Cr2CdS4 thiospinel by revPBE+D3 (remark: D3 may have made this false) → Cr spin moment 2.69 Bohr magnetons [lab value: ordered moment 3 μB (normal cubic spinel, single crystal, for Cr, 2 K, SQUID magnetometry)]
Cr2ZnSe4 [No. 227] by revTPSS → Cr spin moment 2.80 Bohr magnetons [lab value: ordered moment 3 μB (for Cr, 4.2 K)]
spinel Cr2MgO4 by BLYP → Cr spin moment 2.37 Bohr magnetons [lab value: ordered moment 2.63 μB (for Cr, 4.2 K)]
CrNaSi2O6 [No. 15] by revPBE+D3 → Cr spin moment 2.36 Bohr magnetons [lab value: ordered moment 2.3 μB (for Cr)]